C4H4O4 (P21/c): theory against experiment

### Volume
| source | value | notes |
|---|---|---|
| r²SCAN+rVV10 | 9.03 Å³/atom | calculated |
| expt. | 9.78 Å³/atom | 180 K, diffraction |